{"formula": "LiO4I", "sg": "I41/a", "case": "sheet, 2 layers", "xc": "HSE06@PBE", "calculated direct gap Eg,dir [eV]": 4.012}
{"formula": "cubic BSb (110)", "case": "7.5 Å film", "xc": "RPBE", "calculated direct gap Eg,dir [eV]": 1.114}
{"formula": "WSSe", "sg": "R3m, rhombohedral", "case": "free-standing 2D crystal, 2 layers", "xc": "LDA+SOC", "calculated direct gap Eg,dir [eV]": 0.976, "lab value": "WSSe (alloy, P63/mmc): optical gap = 1.77 eV (1 layer, micro-photoluminescence peak)"}
{"formula": "SnCdTe₂ (112̄0)", "sg": "R3̄m, rhombohedral", "case": "4.4 Å film", "xc": "GGA-PBEsol", "calculated direct gap Eg,dir [eV]": 1.251}
{"formula": "Al2NP", "sg": "P3m1", "case": "(11-20) surface, 6.9 Å film", "xc": "HSE06", "calculated direct gap Eg,dir [eV]": 2.403}
{"formula": "6H-ZnS", "xc": "HSE06@PBE", "calculated direct gap Eg,dir [eV]": 3.187, "lab value": "band gap = 3.84 eV (6H)"}
{"formula": "Ta₂O₅ (010)", "sg": "Cmmm, orthorhombic", "case": "19.5 Å film", "xc": "HSE06@PBE", "calculated direct gap Eg,dir [eV]": 3.873, "lab value": "bulk Ta2O5 (Amm2): band gap = 4.0 eV (powder, diffuse reflectance)"}
{"formula": "CdIn₂Se₄", "sg": "I4̄2m, tetragonal", "xc": "optB86b-vdW", "calculated direct gap Eg,dir [eV]": 0.680, "lab value": "CdIn2Se4 (α, P-42m): smallest direct gap = 1.65 eV (thermoreflectance)"}
{"formula": "cotunnite-type CaH2", "sg": "Pnma", "case": "(010) surface, 7.1 Å film", "xc": "PBE0@PBE", "remark": "doubtful: the step to a band edge, which was taken from another method's bands, may not hold here", "calculated direct gap Eg,dir [eV]": 4.731}
{"formula": "β-Y₂Si₂O₇ (110)", "case": "10.7 Å film", "xc": "LDA", "calculated direct gap Eg,dir [eV]": 4.268}
{"formula": "ordered ZnSe₀.₅Te₀.₅ (112̄0)", "sg": "P3m1, trigonal", "case": "4.1 Å film", "xc": "GGA-PBEsol", "calculated direct gap Eg,dir [eV]": 2.731, "lab value": "bulk ZnSe0.5Te0.5 (alloy, F-43m): band gap = 2.3 eV"}
{"formula": "Pb₂SnSe₃ (112̄0)", "sg": "P3̄m1, trigonal", "case": "8.6 Å film", "xc": "HSE06", "calculated direct gap Eg,dir [eV]": 1.527, "lab value": "Pb2SnSe3 (alloy, Fm-3m): band gap = 0.1 eV (film, doped, 2 K, infrared Landau-level magneto-spectroscopy)"}
{"formula": "antifluorite Mg₂Ge", "sg": "Fm3̄m, cubic", "xc": "HSE06+D3(BJ)", "calculated direct gap Eg,dir [eV]": 1.754, "lab value": "smallest direct gap = 1.64 eV"}
{"formula": "Cd5S2Se2Te", "sg": "I-4m2", "xc": "HSEsol", "calculated direct gap Eg,dir [eV]": 1.239}
{"formula": "Ga₃Te₂Se", "sg": "Cm, monoclinic", "xc": "PBE0@PBE", "calculated direct gap Eg,dir [eV]": 1.898, "lab value": "Ga3Te2Se (alloy, C2/m): band gap = 1.78 eV (nanostructure, room-temperature photoluminescence)"}
{"formula": "Tl₃Cl₂I (112̄0)", "sg": "P6̄m2, hexagonal", "case": "9.2 Å film", "xc": "GGA-PBE", "calculated direct gap Eg,dir [eV]": 2.562}
{"formula": "MgCd₂O₃ (101̄0)", "sg": "P3̄m1, trigonal", "case": "5.6 Å film", "xc": "GGA-PBE", "calculated direct gap Eg,dir [eV]": 0.785}
{"formula": "4H-SiC", "sg": "P63mc", "case": "(10-10) surface, 8.0 Å film, hydrogen-capped", "xc": "HSE06", "calculated direct gap Eg,dir [eV]": 3.779, "lab value": "bulk SiC (cubic, F-43m): smallest direct gap = 6.0 eV (300 K)"}
{"formula": "ordered AlP₀.₄As₀.₆ (010)", "sg": "Cm, monoclinic", "case": "7.9 Å film", "xc": "HSE03", "calculated direct gap Eg,dir [eV]": 1.968}
{"formula": "ordered GaTe₀.₅Se₀.₅", "sg": "P6₃mc, hexagonal", "case": "free-standing 2D crystal, 2 layers", "xc": "PBE+D3(BJ)", "calculated direct gap Eg,dir [eV]": 0.945, "lab value": "GaTe0.5Se0.5 (alloy, monoclinic, C2/m): band gap = 1.8 eV (nanostructure, photoluminescence)"}
{"formula": "NbVO₅ (100)", "sg": "Pmn2₁, orthorhombic", "case": "7.4 Å film", "xc": "GGA-PBE", "calculated direct gap Eg,dir [eV]": 2.096}
{"formula": "B1 NaI", "xc": "HSEsol", "calculated direct gap Eg,dir [eV]": 4.649, "lab value": "band gap = 5.86 eV"}
{"formula": "SrCaTi2O6", "sg": "I-42m", "case": "(100) surface, 10.8 Å film", "xc": "GGA-PBE", "calculated direct gap Eg,dir [eV]": 2.623}
{"formula": "BaSnS₂ (010)", "sg": "P2₁/c, monoclinic", "case": "6.2 Å film", "xc": "HSE06@PBE", "calculated direct gap Eg,dir [eV]": 2.853, "lab value": "bulk BaSnS2 (monoclinic, P21/c): band gap = 2.4 eV"}
{"formula": "KNa2SbS4", "sg": "I-42m", "xc": "HSE06@PBE", "calculated direct gap Eg,dir [eV]": 3.072}
{"formula": "tetragonal HfO₂ (100)", "case": "3.6 Å film", "xc": "HSE06@PBE", "calculated direct gap Eg,dir [eV]": 5.696, "lab value": "bulk HfO2 (monoclinic, P21/c): smallest direct gap = 5.61 eV (powder, 300 K, diffuse reflectance)"}
{"formula": "MgGeN₂ (112̄0)", "sg": "P3m1, trigonal", "case": "9.7 Å film", "xc": "HSE06", "calculated direct gap Eg,dir [eV]": 1.905, "lab value": "MgGeN2 (Pna21): band gap = 4.28 eV (film, optical transmittance)"}
{"formula": "α-cristobalite SiO2", "sg": "P43212", "case": "(001) surface, 8.8 Å film", "xc": "GGA-PBE", "calculated direct gap Eg,dir [eV]": 3.735, "lab value": "bulk SiO2 (P42/mnm): optical gap = 8.75 eV (single crystal, 290 K, optical absorption threshold)"}
{"formula": "ordered ZrSe₁.₅S₁.₅", "sg": "Pm, monoclinic", "case": "free-standing 2D crystal, 1 layer", "xc": "LDA", "calculated direct gap Eg,dir [eV]": 0.369}
{"formula": "YScInN₃", "case": "slab cut parallel to the (110) plane, about 10 Å thick, with Ga for the outermost Y", "xc": "GGA-PBE", "calculated direct gap Eg,dir [eV]": 0.455}
{"formula": "CdZnS2", "sg": "R3m", "xc": "HSE06", "calculated direct gap Eg,dir [eV]": 2.545}
{"formula": "CaF₂ (010)", "sg": "Pmc2₁, orthorhombic", "case": "12.5 Å film", "xc": "HSE06@PBE", "calculated direct gap Eg,dir [eV]": 8.025, "lab value": "bulk CaF2 (Fm-3m): smallest direct gap = 12.1 eV (far-UV reflectance)"}